{"formula": "LiNbIrTl", "sg": "F-43m", "case": "constrained to the LiNbIrAl lattice", "xc": "PET-OMAD-S (machine-learned potential)", "Hill shear modulus [GPa]": 63.47, "modulus of elasticity (Hill average) [GPa]": 175.9, "stiffness matrix element C11 [GPa]": 292.4, "stiffness matrix element C12 [GPa]": 237.2, "stiffness matrix element C44 [GPa]": 109.8, "Poisson's ratio ν_H in the Hill approximation": 0.385}
{"formula": "CrRuCo₄Al₂", "sg": "R-3m", "xc": "optB88-vdW", "density of states within about 0.2 eV of the Fermi energy [states/eV per atom]": 0.690, "spin polarization ratio near the Fermi energy [%]": 50.52, "largest local magnetic moment (spin contribution) [Bohr magnetons]": 1.847}
{"formula": "AlB₄N₅", "sg": "I-4m2", "case": "-1% (100) biaxial strain", "xc": "GFN1-xTB (tight binding)", "calculated direct gap E_g,dir [eV]": 2.337}
{"formula": "ZrNbGa₄", "sg": "P6/mmm", "xc": "HSE", "remark": "doubtful: it includes the strain energy of another functional's geometry", "heat of formation [eV/atom]": -0.28}
{"formula": "Hg2Zn5S4Se3", "sg": "R3m", "xc": "PET-OMAD-S (machine-learned potential)", "mean atomic volume [Å3/atom]": 22.2}
{"formula": "Mn2Co4GeSb", "sg": "P4/mmm", "xc": "r²SCAN", "net magnetic moment μ [Bohr magnetons per atom]": 1.38}
{"formula": "ScTaS₄", "sg": "P2/m", "case": "+2.4% (100) biaxial strain", "xc": "HSE06+D3", "longest Ta–neighbour distance in the first coordination sphere [Å]": 2.481, "perpendicular strain ε_⊥ along the (100) normal [%]": -0.875}
{"formula": "WC-type NbN", "case": "shear strain of +1.5% between the [11-20] and [1-100] directions", "xc": "HSE", "density of states within about 0.2 eV of the Fermi energy [states/eV per atom]": 0.026}
{"formula": "Fe2PtNiN", "sg": "P4/mmm", "xc": "r²SCAN", "lowest zone-centre optic mode frequency (negative when imaginary) [cm-1]": 141.2}
{"formula": "Hf₄TiSe₅Te₅", "sg": "P3m1", "case": "+1.5% uniaxial deformation along [1-100], cell otherwise fixed", "xc": "HSE", "density of states within about 0.4 eV of the Fermi energy [states/eV per atom]": 0.175}
{"formula": "SiCl₄", "sg": "I-43m", "xc": "MN15-L", "calculated band-gap energy [eV]": 5.11}
{"formula": "fluorite-type SnO₂", "xc": "MS-B86bl", "mean atomic volume [Å3/atom]": 11.1, "observed": "SnO2 (P42/mnm): volume = 11.91 Å³/atom (diffraction)"}